Computed values

crystal, space group, case, method, mean atomic volume [Å³ per atom], measured
ScLa₃Sb₅, P6₃/mcm, -, r2SCAN+rVV10, 28.6, -
AlZn₂Ni₄Ge, P4/mmm, -, DFT (PBEsol), 11.7, -
Li15CuNi4(PO4)8, P1, -, r2SCAN+U, 10.8, -
Ca3GeSe2S2, R-3m, -, r2SCAN+rVV10, 23.5, -
Rh₃Ga₂Co₂Te₈, P3̄m1, -, r2SCAN+rVV10, 23.5, -
ReGa₁₆In₇N₂₄, Pm, -, HSE06 hybrid DFT, 12.5, -
UHgO₄, Cmmm, -, r2SCAN meta-GGA, 15.5, -
TcW₇Lu₁₅PbO₄₈, P1, -, r2SCANh, 11.9, -
CaY5Si6Te18, P1, -, r2SCAN+rVV10, 32.8, -
Mo₆Mg₃PbO₁₆, R3̄m, -, r2SCAN meta-GGA, 12.5, -
Sn₂Zn₇Na₂As₈, Pmmn, -, r2SCAN+rVV10, 22.0, -
Ni₃Fe₂Ca, P6/mmm, -, r2SCAN meta-GGA, 14.2, -
CsNdIr4Si4, P4/mmm, -, r2SCAN meta-GGA, 20.8, -
GaIr₄B₃, Pmmm, without spin polarization, r2SCAN meta-GGA, 12.1, -
ZnAl4As4Se, R3m, -, r2SCAN meta-GGA, 22.9, -
Na₂NH₅, Cm, -, r2SCAN+rVV10, 11.8, -
sodium dimolybdate, C2/m, -, r2SCAN meta-GGA, 15.7, -
InK₂IO₆, Fm3̄m, -, r2SCAN meta-GGA, 13.1, -
GaMo₃Si₅, Fdd2, -, r2SCAN meta-GGA, 13.7, -
LiSc4Zn5, C2/m, -, r2SCAN meta-GGA, 17.9, -
mercury, Fm3̄m, -, r2SCAN+rVV10, 24.7, Hg (P21/c): volume 45.13 Å³/atom (diffraction)
Bi₂CaO₆, P4₂/mnm, -, r2SCAN meta-GGA, 14.1, -
Ta₂Sn₂Sc₂N₃, P3̄m1, -, r2SCAN meta-GGA, 15.4, -
Pb₂AuRh, P3̄m1, -, r2SCAN meta-GGA, 22.7, -
V₇ZnO₁₇, P1̄, -, r2SCAN+U, 14.2, -
Pa2CuAu3, Fmmm, -, r2SCAN meta-GGA, 20.1, -
HfBa₄N₄, P1̄, -, r2SCAN meta-GGA, 22.4, -
Ag₃₅La, P4/mmm, -, r2SCAN meta-GGA, 17.8, -
ordered Tl₃CdBr₁.₅Cl₃.₅, Pm, -, r2SCAN+rVV10, 28.6, -
GaB₂N₃, Cmc2₁, -, HSE06 hybrid DFT, 7.5, -
PbSiO4, I41/amd, -, r2SCAN+rVV10, 11.5, -
cubic rubidium cadmium fluoride, -, -, r2SCAN meta-GGA, 17.2, -